DFT results

With HSE06, we obtain for Ag1 Cd2 Cu3 Ge2 Te8 (C2) a calculated band gap E_g of 0.63 eV.

With PBEsol, we obtain for a slab cut parallel to the (110) plane of Ru2 Si1 Ti1 (approximately 15 Å thick, with Pb on the outermost Si sites) a calculated band gap E_g of 0.00 eV.

Calculations on a slab cut parallel to the (10-10) plane of Cu1 Se2 (approximately 10 Å thick, with S on the outermost Se sites) with LDA yield a calculated band gap E_g of 0.00 eV.

With SCAN0, we obtain for Al5 Ga1 Se6 (Cm) a calculated band gap E_g of 2.88 eV.

With r2SCAN, we obtain for the (11-20) surface of Mg2SeTe (R-3m) (10.0 Å film) a calculated band gap E_g of 0.98 eV.

Calculations on Li2 Ra1 S4 Si1 (I-42m) with HSE06 yield a calculated band gap E_g of 3.85 eV.

Calculations on a slab cut parallel to the (100) plane of Au5 Ba2 Ga1 (about 10 Å thick, orientation given in the ordered crystal's axes, with zinc in place of the outermost gold) with HSE06 yield a calculated band gap E_g of 0.00 eV.

Calculations on Ge1 Mg2 N4 Si1 (I-4) with N12-SX yield a calculated band gap E_g of 4.88 eV.

Calculations on Ge1 Hg2 P4 Si1 (I-4) with LDA yield a calculated band gap E_g of 0.69 eV.

With HISS, we obtain for a sheet of CaBi2S4 (R-3m) (1 layer) a calculated band gap E_g of 2.59 eV.

With MS-B86bl, we obtain for YCo2Si2 (I4/mmm) a calculated band gap E_g of 0.00 eV.

With PBEsol, we obtain for a (010) slab of Se1 Te1 (P212121) (film thickness 13.1 Å) a calculated band gap E_g of 0.00 eV. In experiments on bulk Se0.5Te0.5 (alloy, P3121), the optical gap is 0.75 eV (approximate, nominal composition, optical absorption).

With PBEsol, we obtain for a (010) slab of Co2 Ni3 Pd1 (C2/m) (film thickness 11.4 Å) a calculated band gap E_g of 0.00 eV.

Calculations on a (110) slab of In1 Mg1 Pt1 (F-43m) (film thickness 11.1 Å) with mBEEF yield a calculated band gap E_g of 0.00 eV.

Calculations on Ag2 Al1 Ga1 Te4 (Fmm2) with evGW0@r2SCAN yield a calculated band gap E_g of 1.04 eV.

Calculations on a (10-10) film of Ti3In (about 10 Å thick) with LDA yield a calculated band gap E_g of 0.00 eV.

Calculations on the (100) surface of Mg2Zn3SSe4 (Imm2) (8.0 Å film) with r2SCAN+D3(BJ) yield a calculated band gap E_g of 2.74 eV.

Calculations on La1 O3 Sc1 (P-6m2) with HSE06 yield a calculated band gap E_g of 2.88 eV. Measurements on La1 O3 Sc1 (Pnma) find a band gap of 6.0 eV (onset of optical conductivity).

Calculations on a 2D sheet of ordered SnS0.5Se0.5 (Pmc21) (4L) with HSE06@PBE yield a calculated band gap E_g of 0.95 eV.

Calculations on PbCdSn2Se2S2 (C2/m) with LDA (VWN) yield a calculated band gap E_g of 0.25 eV.

With LDA, we obtain for a (110) slab of Co1 La1 P2 Pd1 (P4/nmm) (film thickness 4.1 Å) a calculated band gap E_g of 0.00 eV.

With HSE06, we obtain for Sc2PBi (P63/mmc) a calculated band gap E_g of 0.00 eV.

With B1WC, we obtain for La1 O12 Sb2 Sn2 Y1 (P31m) a calculated band gap E_g of 3.43 eV.

Calculations on a (110) slab of Hf1 Mo1 Zn1 Zr1 (F-43m) (film thickness 7.0 Å) with v2-sregTM yield a calculated band gap E_g of 0.00 eV.